Computed values

HSE06+D3(BJ) gives C10H4Br2N4S4 [P21/c, No. 14] (P = 1 GPa) a calculated minimum direct energy gap of 1.929 eV.
r2SCAN meta-GGA gives Mg3BN3 [P4/mmm, No. 123] (ε_biax = +2% in the (001) plane) a calculated minimum direct energy gap of 0.667 eV.
DFT-LDA gives Bi4SSeTe4 [Cm, No. 8] a calculated minimum direct energy gap of 0.596 eV.
r2SCAN meta-GGA predicts that BaAu2HfSe4 [I222, No. 23] has a calculated minimum direct energy gap of 1.822 eV.
LAK predicts that LaIn2BiSe4 [P2/m, No. 10] (ε_biax = +2.4% in the (010) plane) has a calculated minimum direct energy gap of 1.404 eV.
SOGGA11 gives Cd3Hg2S3Te2 [I-4m2] (+2.4% uniaxial strain along [001]) a calculated minimum direct energy gap of 0.738 eV.
r²SCANh gives YAuOTe [Cmme, No. 67] a calculated minimum direct energy gap of 1.254 eV.
HSE06 hybrid DFT gives In3B2As5 [Imm2, No. 44] a calculated minimum direct energy gap of 0.599 eV.
GW (G0W0 from r²SCAN) predicts that Sc2O3 [Pbca] (+2.4% biaxial strain in the (100) plane) has a calculated minimum direct energy gap of 6.295 eV. Experimentally, unstrained Sc2O3 (Ia-3) has a band gap of 5.9 eV (single crystal).
DFT-LDA predicts that Na3AlF6 [I4/mmm, No. 139] (P = 5 GPa) has a calculated minimum direct energy gap of 5.372 eV.
DSH gives SnO [Pca21, No. 29] (+3% strain applied along the [100] axis) a calculated minimum direct energy gap of 2.719 eV and a median of the optical transition energies of 5.375 eV. Experiment gives unstrained SnO (P4/nmm) a smallest direct gap of 2.27 eV.
DD-RSH-CAM predicts that ZnAl2Se4 [R-3m, No. 166] has a calculated minimum direct energy gap of 2.525 eV. In experiments on ZnAl2Se4 (I-4), the band gap is 3.52 eV (13 K, optical energy gap).
DFT-LDA predicts that CS14 [R-3m, No. 166] (ε_biax = +3% in the (0001) plane) has a calculated minimum direct energy gap of 2.458 eV.
HSE06 hybrid DFT gives inverse spinel Mg2TiO4 [Imma, No. 74] (ε_biax = +3% in the (010) plane) a calculated minimum direct energy gap of 4.006 eV.
HSE06+D3(BJ) gives C12H10P2Te2 [P1, No. 1] (P = 4 GPa) a calculated minimum direct energy gap of 1.187 eV.
evGW@r²SCAN predicts that C2N2O3 [Pnma, No. 62] has a calculated minimum direct energy gap of 7.744 eV.
r²SCAN50 gives C6Br6 [P21/c, No. 14] (ε_biax = +1.5% in the (100) plane) a calculated minimum direct energy gap of 6.328 eV.
DD-r²SCANH gives C4H12I4N2 [P-1] a calculated minimum direct energy gap of 3.877 eV.
DD-PBE0 predicts that TlYbBr3 [Pm-3m] (remark: 4f levels left out) has a calculated minimum direct energy gap of 5.617 eV.
HSE06 hybrid DFT gives K2SI3Br3 [Fmm2, No. 42] (ε_biax = +2.4% in the (001) plane) a calculated minimum direct energy gap of 1.856 eV.
HSE06 hybrid DFT gives Ca2Hg6S5Se3 [P3m1, No. 156] a calculated minimum direct energy gap of 0.434 eV.
DD-RSH-CAM predicts that SiO2 [P21, No. 4] has a calculated minimum direct energy gap of 10.83 eV. As measured, SiO2 (P42/mnm) has an optical gap of 8.75 eV (single crystal, 290 K, optical absorption threshold).
WC gives Mg6S5Te [R3] a calculated minimum direct energy gap of 2.595 eV.
mBEEF gives C34H20F4O2 [P-1, No. 2] (P = 1.5 GPa) a calculated minimum direct energy gap of 1.152 eV.
HSE06+D3(BJ) gives Sc8SeS5Te6 [Pm, No. 6] a calculated minimum direct energy gap of 0.376 eV.
RS-DDH gives urea phase IV (CH4N2O) (P = 2 GPa) a calculated minimum direct energy gap of 8.955 eV.
rev-vdW-DF2 predicts that C4H20Cl6Ir2O6 [P-1, No. 2] (ε_biax = +1.6% in the (001) plane) has a calculated minimum direct energy gap of 2.107 eV.
DFT (PBEsol) gives KInCl3 [R3, No. 146] a calculated minimum direct energy gap of 2.236 eV.
TASK predicts that C5H7Br2N5 [Pnma] has a calculated minimum direct energy gap of 3.179 eV.
HSE06 hybrid DFT gives BeCd6S7 [R3m] a calculated minimum direct energy gap of 2.284 eV.
PBEsol0 gives beta-InSe a calculated minimum direct energy gap of 1.659 eV. Experimentally, it has a band gap of 1.34 eV (single crystal, 17 K, optical absorption edge).
MN15 predicts that Ga3Al2P4Sb [Imm2, No. 44] (ε_biax = +4.5% in the (001) plane) has a calculated minimum direct energy gap of 2.496 eV.